First-principles data

We ran GGA-PBEsol on a two-dimensional structure of NbS$_2$Te$_2$W and found that its mean density of states in a window of roughly ±0.2 eV centred on E$_F$ is 0.771 states/eV per atom.
We ran PET-OMat-S (machine-learned potential) on tetragonal H$_6$Li$_2$PbSr (space group P4/mmm) and found that its polycrystalline shear modulus in the Voigt-Reuss-Hill approximation is 34.31 GPa, its E$_{Hill}$ is 82.27 GPa, its elastic modulus C$_{11}$ is 96.51 GPa, its elastic modulus C$_{12}$ is 20.17 GPa, its elastic modulus C$_{13}$ is 20.82 GPa and its elastic modulus C$_{33}$ is 93.20 GPa.
We ran SevenNet-l3i5 (machine-learned potential) on rhombohedral FeLi$_2$Ni$_3$O$_8$ (space group R$\bar{3}$m) and found that its V/N is 9.9 Å³/atom.
We ran GGA-PBE on Mn3Co6In2Sb (space group P-3m1) and found that its mass density is 8.986 g/cm³, its average nearest-neighbor distance ⟨d$_{NN}$⟩ is 2.560 Å, its unit-cell edge length a is 4.231 Å, its unit-cell parameter c is 10.37 Å and its average nearest-neighbor distance at the 8-coordinate In site is 2.604 Å.
When trigonal Cd$_2$HgSe$_4$Zn (space group P3m1) is calculated with r²SCAN, the unit-cell edge length a is 4.253 Å, the unit-cell parameter c is 14.05 Å, the mass density is 6.086 g/cm³ and the average nearest-neighbor distance ⟨d$_{NN}$⟩ is 2.586 Å.
When hexagonal MoSSe (space group P6$_3$mc) ([1$\bar{1}$00] axis strained uniaxially by +0.8%) is calculated with PBE+D3(BJ), the average transverse strain is -0.145 %.
We ran HSEsol on cubic BaO$_3$Zr (space group Pm$\bar{3}$m) ([111] axis strained by +1.6%, remaining dimensions unchanged) and found that its theoretical lowest direct bandgap is 4.839 eV. Experiment gives unstrained BaO3Zr (cubic perovskite, Pm-3m) a smallest direct gap of 5.3 eV (Γ-Γ).
When hexagonal ordered Si$_{0.5}$Sn$_{0.5}$ (space group P6$_3$/mmc) is calculated with GGA-PBEsol, the V/N is 26.8 Å³/atom.
We ran GGA-PBEsol on tetragonal Al$_2$PtRh (space group P4/mmm) (under biaxial strain of -1.5% in the (001) plane) (remark: without LO-TO splitting) and found that its ω$_{max}$(Γ) is 391 cm-1.
When tetragonal BaO$_3$Ti (space group P4mm) (under biaxial strain of +1.5% in the (100) plane) is calculated with GGA-PBEsol, the V/N is 12.9 Å³/atom. In the lab, unstrained BaO3Ti (P4mm) shows a volume of 12.86 Å³/atom (diffraction).
When tetragonal Al$_2$Cu$_3$Ni$_3$ (space group P$\bar{4}$m2) (under biaxial strain of -0.5% in the (110) plane) is calculated with GGA-PBEsol, the V/N is 11.3 Å³/atom.
When trigonal HfO$_6$TiV (space group P3m1) is calculated with GGA-PBEsol, the net spin moment is 0.11 μB per atom.
We ran MACE-MPA-0 (machine-learned potential) on trigonal Co$_3$Si$_4$V$_2$ (space group P$\bar{3}$m1) and found that its formation energy per atom is -0.32 eV per atom.
When hexagonal NiSi (space group P6$_3$/mmc) (relaxed from the NiAs structure type) is calculated with PW91, the mean density of states in a window of roughly ±0.2 eV centred on E$_F$ is 0.442 states/eV per atom and the mean Fermi velocity ⟨v$_F$⟩ is 6.970 10⁵ m/s.
When trigonal MoN$_2$Ti (space group P$\bar{3}$m1) is calculated with LAK, the theoretical band gap is 0.00 eV.
When trigonal C$_4$Ge$_2$Si$_3$Sn$_3$ (space group P3m1) (under 5 GPa pressure) is calculated with GGA-PBE, the mean density of states in a window of roughly ±0.4 eV centred on E$_F$ is 0.143 states/eV per atom.